Experimentally, Zn2SiO4 (R-3) has a volume of 12.42 Å³/atom (diffraction). We ran LAK on zinc silicate (Zn2SiO4) [No. 148] and found that its volume per atom is 12.7 Å3/atom.
Measurements on Mg2SiO4 (Pnma) find a shear modulus of 81.1 GPa (295 K, Voigt-Reuss-Hill average of measured elastic constants), a Young's modulus of 201.39 GPa (forsterite) and a Poisson's ratio of 0.24 (olivine, single crystal, 298 K, Hill average from single-crystal elastic constants, ultrasonic pulse). We ran BLYP on forsterite (magnesium orthosilicate) and found that its shear modulus of a randomly oriented polycrystal is 69.7 GPa, its isotropic modulus of elasticity E is 174 GPa, its aggregate Poisson's ratio is 0.245, its second-order elastic constant C11 is 178 GPa, its second-order elastic constant C12 is 64.2 GPa and its second-order elastic constant C13 is 54.3 GPa.
In experiments on Tl4PbTe3 (I4/mcm), the band gap is 0.19 eV (tetragonal, single crystal, ellipsometry / UV-vis diffuse reflectance). When Tl4PbTe3 [No. 140] is calculated with OFR2, the calculated band gap is 0.24 eV.
Experiment gives Sr2SnS3F2 (Pnma) a = 5.936, b = 18.842, c = 5.949 Å (diffraction, on the paper's own axes). When Sr2SnS3F2 [No. 62] is calculated with OFR2, the unit-cell parameter a is 5.909 angstrom, the b is 18.779 angstrom and the lattice constant c is 5.901 angstrom.